lanthanum dititanate pyrochlore by r2SCAN meta-GGA -> ρ 5.69 g/cc, decomposition energy ΔE_d (compound minus competing phases) 62 meV per atom, cohesive energy (E_coh) 6.95 eV atom⁻¹ [expt.: La2Ti2O7 (monoclinic layered perovskite, P21): density = 5.78 g/cm³ (theoretical density from unit cell)]
Ti3N2 (Immm) by r2SCAN meta-GGA -> calculated band gap 0.00 eV
RbSc13Ti6S32 (P2/m) by r2SCAN+rVV10 -> magnetic moment per atom 0.00 μB/atom
AgAlBr4 (I-4) by r2SCAN+rVV10 -> ρ 4.07 g/cc, decomposition energy ΔE_d (compound minus competing phases) -12 meV per atom, cohesive energy (E_coh) 3.13 eV atom⁻¹
TiO2 (Pmmn) by HSE06 hybrid DFT -> calculated band gap 4.77 eV [expt.: TiO2 (phase not stated): band gap = 3.0 eV (bulk)]
ZnGa11N12H (P31m), no spin by r2SCAN meta-GGA -> formation energy per atom -0.55 eV atom⁻¹
Pt4In (Cmmm) by r2SCAN meta-GGA -> magnetic moment per atom 0.00 μB/atom
MgThGe3O9 (R-3) by r2SCAN meta-GGA -> formation energy per atom -2.50 eV atom⁻¹
nevskite (bismuth monoselenide) by r2SCAN+D4 -> cell volume per atom 30.4 Å^3/atom [expt.: BiSe (Fm-3m): volume = 26.87 Å³/atom (diffraction)]
CaN7 (R-3m) by r2SCAN meta-GGA -> magnetic moment per atom 0.00 μB/atom
MgPtTe4 (P2/m) by r2SCAN+rVV10 -> formation energy per atom -0.44 eV atom⁻¹
α-aluminium fluoride(10-14) surface (R-3c) by r2SCAN meta-GGA -> surface energy per unit area 1.18 J/m^2